Computed values

Co₂AlGa₂ (space group P3̄m1, no. 164) by OFR2 -> average volume per atom 13.1 Å3/atom
TaNbAsP (space group Imm2, no. 44) by r2SCAN -> average volume per atom 16.6 Å3/atom
4H-ZnS (space group P6₃mc, no. 186), [112̄0] axis strained uniaxially by +2.4% by LDA -> average volume per atom 19.2 Å3/atom; vs lab value: unstrained ZnS (4-layer polytype, P63mc): volume 19.81 Å³/atom (diffraction)
W₅TiN₆ (space group P6̄m2, no. 187) by MACE-MPA-0 (machine-learned potential) -> average volume per atom 9.8 Å3/atom
ZrTiGe₂O₈ (space group Immm, no. 71), at 2.5 GPa by PBEsol -> average volume per atom 10.4 Å3/atom
KMgCuSe2 (space group P2/c) by MS-B86bl -> average volume per atom 28.2 Å3/atom
H₄GeNCl₃ (space group R3, no. 146), at 2 GPa by r2SCAN+rVV10 -> average volume per atom 15.2 Å3/atom
W₃CrSi₂C₆ (space group P3m1, no. 156) by HSE06 -> average volume per atom 11.7 Å3/atom
CaTi2Ir2 (space group I4/mmm), at 7.5 GPa by PBEsol -> average volume per atom 18.1 Å3/atom
Fe₇Pt (space group Im3̄m, no. 229) by HSE06 -> average volume per atom 12.7 Å3/atom
InGa₂As₂Sb (space group Cm, no. 8) by MACE-MPA-0 (machine-learned potential) -> average volume per atom 27.9 Å3/atom
ordered In₀.₅Ga₀.₅S (space group Pmn2₁, no. 31) by PBEsol -> average volume per atom 21.3 Å3/atom